In2GaAlO6 in P-6m2 | PBE+D3(BJ) | atomic volume: 11.6 A^3/atom
vacancy-ordered double perovskite potassium hexachlorotitanate(IV) | PBEsol | atomic volume: 25.5 A^3/atom [lab value: volume 26.08 Å³/atom (diffraction)]